* TiMo3Te8 (Cm), neutral Mo antisite on the Te site (site 1 of 4), 24-atom supercell, referenced to the pure elements: r²SCAN (remark: doubtful: it includes the strain energy of another functional's geometry) defect formation energy 3.57 eV
* GaS (R-3m), Al substituting for S, 1 in 26: rVV10 calculated widest band gap in the vicinity of the Fermi level 0.740 eV, calculated E_gap (HOMO-LUMO) 0.000 eV; vs measured: GaS (3-layer polytype, R-3m): band gap = 2.55 eV (film, room-temperature photoluminescence)
* PtSSe (Cm), freestanding sheet, N = 2 layers: r2SCAN+D3(BJ) calculated Eg 0.79 eV
* HgZn2Se2Te (P3m1): r²SCAN directionally averaged hole effective mass (harmonic mean) 0.139 mₑ
* TaNbMoMn (F-43m), (110) face, d_slab = 4.4 Å: GGA-PBEsol E_surf 2.85 J/m²
* Mg3Hf2TiN6 (C2/m), (100) face, d_slab = 19.8 Å: r²SCAN CBM depth below vacuum 2.83 eV
* MAX-phase Ti2GaN, substitutional Sn impurity at the Ti site, site fraction 1/16: GGA-PBEsol substitution energy E_sub 4.42 eV
* Ca6Ag16N (Im-3m), neutral Ag monovacancy (6-fold site), 46-atom supercell: r2SCAN+D4 electronic density of states near the Fermi level (within about 0.4 eV) 0.356 states/eV per atom
* TiCo2P2 (P-3m1), (11-20) surface, 3.6 Å film: PBEsol+SOC (remark: doubtful) WF 4.78 eV
* B-Ta2O5 (C2/c), (001) face, d_slab = 5.4 Å: PET-OMAD-S (machine-learned potential) E_surf 1.64 J/m²
* AlGeO3 (P-31m), (10-10) surface, 8.4 Å film: r²SCAN VBM depth below vacuum 6.90 eV
* La2Ir3RhGe4 (P-4m2), neutral Ge vacancy (site 3 of 3), 30-atom cell: r²SCAN mean radial displacement of the defect's first coordination shell (positive outward) 0.024 Å, maximum host-atom displacement Δr_max 0.241 Å